DFT results

CaGe3Te4 [Pm] was studied in evGW0@r2SCAN, where its calculated Eg (direct) equals 0.782 eV and its optical transition energy (median) equals 2.320 eV.
MgAl10O16 [R3m] (uniaxial strain ∥ [1-100]: +1.6%) was studied in PBE0, where its calculated Eg (direct) equals 7.377 eV.
Cs2NaInClF5 [I4mm] was studied in hybrid DFT (HSE06), where its calculated Eg (direct) equals 5.987 eV.
Zr3S3Se2Te [Cm] was studied in HSE06+D3(BJ), where its calculated Eg (direct) equals 0.781 eV.
Within DD-RSH-CAM, PbBi2S4 [R-3m] is found to have a calculated Eg (direct) of 1.306 eV.
Within hybrid DFT (HSE06), Ta2O5 [C2/m] (ε = +2.4% along [001], all other strain components zero) is found to have a calculated Eg (direct) of 4.883 eV, a strain energy per atom of 0.850 meV per atom and a uniaxial stress (tension positive) of 0.951 GPa. When unstrained Ta2O5 (Amm2) is measured, the band gap is 4.0 eV (powder, diffuse reflectance).
Within DFT (LDA), HgGeS [P3m1] is found to have a calculated Eg (direct) of 1.339 eV.
Within hybrid DFT (HSE06), Bi2O2Se [I4/mmm] is found to have a calculated Eg (direct) of 2.206 eV and a hole effective mass mh* harmonically averaged over directions of 0.461 m0. In the lab, it shows a hole mass of 2.41 m_e (single crystal, longitudinal, ARPES).